Electron-phonon coupling: calculated and measured

### face-centered cubic Pb
| source | value | notes |
|---|---|---|
| PBEsol + SOC | 1.57 | calculated |
| DFT-r2SCAN | 1.63 | calculated |
| expt. | 1.55 | approximate |
| expt. | 1.5 | - |

### NiAs-type PtBi
| source | value | notes |
|---|---|---|
| DFT-r2SCAN | 0.52 | calculated |
| Eliashberg theory (on r2SCAN's linear response, with PBEsol's spin-orbit correction) | 0.56 | calculated |
| PBEsol + SOC | 0.52 | calculated |
| expt. | 0.5264 | single crystal, by McMillan's formula, McMillan relation from measured Tc and calorimetric Debye temperature |
| expt. | 0.526 | by McMillan's formula from the critical temperature, on a single crystal |

### L12 ScGa3
| source | value | notes |
|---|---|---|
| linear response in PBEsol | 0.53 | calculated |
| DFT-r2SCAN | 0.57 | calculated |
| expt. | 0.45 | by McMillan's formula, inverted McMillan formula from Tc and the Debye temperature |

### Li2IrSi3 (P63/mmc)
| source | value | notes |
|---|---|---|
| PBEsol + SOC | 0.5 | calculated |
| Eliashberg theory (on r2SCAN's linear response, with PBEsol's spin-orbit correction) | 0.53 | calculated |
| DFT-r2SCAN | 0.53 | calculated |
| expt. | 0.52 | polycrystal, by McMillan's formula, McMillan formula from Tc = 3.7 K and calorimetric Debye temperature |

### rock-salt ZrN (Fm-3m)
| source | value | notes |
|---|---|---|
| DFT-PBEsol | 0.691 | calculated |
| linear response in PBEsol | 0.68 | calculated |
| DFT-r2SCAN | 0.84 | calculated |
| expt. | 0.6266 | by McMillan's formula |
| expt. | 0.627 | by McMillan's formula from the critical temperature |
| expt. | 0.67 | - |

### orthorhombic OsB2 (Pmmn)
| source | value | notes |
|---|---|---|
| linear response in PBEsol | 0.46 | calculated |
| DFT-r2SCAN | 0.484 | calculated |
| DFT-PBEsol | 0.466 | calculated |
| expt. | 0.41 | orthorhombic, ceramic, by McMillan's formula, heat capacity and Tc |

### ScAu2Al (Fm-3m)
| source | value | notes |
|---|---|---|
| linear response in PBEsol | 1.22 | calculated |
| linear response in r2SCAN | 1.39 | calculated |
| DFT-r2SCAN | 1.37 | calculated |
| expt. | 0.77 | by McMillan's formula, inverted McMillan formula from Tc and the Debye temperature |

### CaRh2 (Fd-3m)
| source | value | notes |
|---|---|---|
| linear response in r2SCAN | 1.76 | calculated |
| DFT-r2SCAN | 1.76 | calculated |
| linear response in PBEsol | 1.57 | calculated |
| expt. | 0.63 | polycrystal, by McMillan's formula, McMillan equation |